Computed values

Compound, Space group, Functional, Volume [Å³ per atom], experiment
TaNb3P4, C2, PET-MAD-S 1.6 (machine-learned potential), 15.9, -
VW2Si6, C2/m, DFT (PBEsol), 13.1, -
GaAl4P5, No. 82, DFT (PBE), 20.9, -
InGa3PAs2Sb, No. 25, MACE-MPA-0 (machine-learned potential), 25.8, -
HfZr3O8, No. 1, DFT (PBE), 11.5, -
Ga2BAs3, P3m1, DFT (r2SCAN), 19.7, -
In8AsP3Sb4, No. 156, PET-OMAD-S (machine-learned potential), 30.2, -
In3Ga2Al3P8, No. 8, DFT (PBEsol), 22.1, -
CdZn2O3, No. 156, DFT (PBE), 13.8, -
Co5AgPd, No. 11, DFT (PBE), 12.7, -
elpasolite Cs2NaScF6, No. 225, DFT (LDA), 15.9, -
SnGe2Si3C6, P-62m, DFT (LDA), 14.9, -
GeBi2Te4, No. 166, r2SCAN+rVV10, 32.5, volume = 29.61 Å³/atom (diffraction)
SrCaGe, Pnma, PET-OMat-S (machine-learned potential), 31.0, volume = 30.77 Å³/atom (diffraction)
Si5GeN8, No. 166, SevenNet-0 (machine-learned potential), 8.7, -
yttrium(III) phosphide (YP), No. 225, DFT (PBEsol), 22.0, volume = 22.57 Å³/atom (diffraction)